Simulation summary

Al5Sb3As2 [I-4m2] / LAK / electron effective mass: 0.18 mₑ
defect chalcopyrite CdGa2Se4 / PBE+U / directionally averaged hole effective mass (harmonic mean): 0.326 mₑ
In4Ga2P3As3 [No. 8], under biaxial strain of -1.5% in the (001) plane / DFT-PBEsol / distance from In to its farthest first-shell neighbor: 2.608 Å / strain along the (001) plane normal: 1.047 %
TaNbMo2Se8, sheet, -0.75% uniaxial strain in its plane, at right angles to a shortest lattice vector / DFT (LDA) / E_vac − E_F: 5.7 eV
Ni2AuSn [No. 225] / rSCAN / atomic volume: 14 Å³/atom
AgCd [No. 123] / DFT (LDA) / N(E) within ~0.2 eV of E_F: 0.247 states/eV per atom / avg. Fermi velocity v_F: 14.68 10⁵ m/s / Hill-averaged shear modulus G_H: 22.93 GPa / Young's modulus (Voigt–Reuss–Hill average): 64.41 GPa / C11: 137.6 GPa / C12: 86.57 GPa
NbTa [Cmmm] / DFT-PBE / atomic volume: 18 Å³/atom
cubic LaAlO3 [No. 221] / DFT (LDA) / calculated lowest direct bandgap: 3.378 eV [observed: LaAlO3 (rhombohedral perovskite, R-3c): band gap 5.5 eV (single crystal, 300 K, VUV optical absorption)]
Ge2Sc2Te5 [No. 164] / DFT (LDA) (remark: without LO-TO splitting) / ω_max(Γ): 248 cm-1
diamond (C) / MACE-MPA-0 (machine-learned potential) / Hill-averaged shear modulus G_H: 401.3 GPa / Young's modulus (Voigt–Reuss–Hill average): 876.9 GPa / C11: 738.1 GPa / C12: 169.1 GPa / C44: 505.3 GPa / Poisson's ratio (Voigt–Reuss–Hill average): 0.093 [observed: shear modulus 533.4 GPa (diamond, isotropic average), Young's modulus 1000 GPa (diamond, type IIa), C11 1040 GPa (diamond, single crystal, 298 K), C12 125 GPa (diamond, 300 K), C44 550 GPa (diamond, single crystal, 298 K), Poisson's ratio 0.0704 (cubic, 298 K, quasi-isotropic)]
Zr3N2O3 [No. 36], under biaxial strain of -2.25% in the (001) plane / DFT-r2SCAN (remark: doubtful) / electron effective mass: 1.13 mₑ
TiMoN2 [No. 174], uniaxially strained by -1% along [1-100] / DFT-PBEsol / atomic volume: 10 Å³/atom
ZnPb3O4 [P4mm] / r²SCAN+rVV10 / electron effective mass: 0.46 mₑ
ordered Ba0.5Sr0.5ZrS3 [No. 187] / MACE-MPA-0 (machine-learned potential) / atomic volume: 26 Å³/atom
GaAl2P3 [No. 119], under biaxial strain of +2% in the (100) plane / GW (G₀W₀@PBEsol) / calculated lowest direct bandgap: 2.472 eV
HfZr2TiO8 [I-4] / PET-OMat-S (machine-learned potential) / atomic volume: 11 Å³/atom